First-principles data

compound & symmetry & system & theory & remark & result & measured \\
\hline
Mn3Si & Pm-3m & - & DFT-PBEsol & - & formation enthalpy -0.25 eV per atom & Mn3Si (cubic, Fm-3m): formation enthalpy -110.5 kJ/mol (298 K) \\
CdSb-type AsZn & - & -1.6% uniaxial strain parallel to [010] & PET-MAD-S 1.6 (machine-learned potential) & - & mean κ_lat (T = 300 K) 3.402 W m-1 K-1; average lattice thermal conductivity of the isotopically pure crystal at 300 K 3.418 W m-1 K-1 & unstrained AsZn (Pbca): thermal conductivity 2 W/(m K) (295 K, total conductivity measured at 2-400 K) \\
orthorhombic Cd3Mg2O5 & Imm2 & - & MACE-MPA-0 (machine-learned potential) & - & atomic volume 14.9 Å^3/atom & - \\
trigonal Si11Sn & P3m1 & - & PET-MAD-S 1.6 (machine-learned potential) & - & lowest q = 0 optical phonon frequency ν_opt (minus sign if imaginary) 51.10 1/cm; mean κ_lat (T = 300 K) 49.53 W m-1 K-1; lattice thermal conductivity κ_⊥ (normal to c) at 300 K 66.38 W m-1 K-1; lattice thermal conductivity parallel to c (300 K) 15.85 W m-1 K-1; average lattice thermal conductivity of the isotopically pure crystal at 300 K 54.08 W m-1 K-1 & - \\
rhombohedral BaF6Sn & R-3m & - & HSE06+BSE & - & ground-state direct-exciton binding energy 2.152 eV; E_opt (first bright exciton) 6.027 eV; RI at 589 nm (incl. excitons) 1.582 & - \\
SrPdTe & P-6m2 & - & DFT-PBEsol & - & bulk modulus B_0 61 GPa & - \\
cubic Ba2MnO6Te & Fm-3m & - & PBE0 & not the ground state & atomic volume 13.9 Å^3/atom & volume 13.82 Å³/atom (2 K, diffraction) \\
tetragonal C4CdHgN4S4 & I-4 & -1.5% uniaxial strain parallel to [100] & DFT-PBEsol & doubtful: the cell isn't fully relaxed & atomic volume 21.3 Å^3/atom & - \\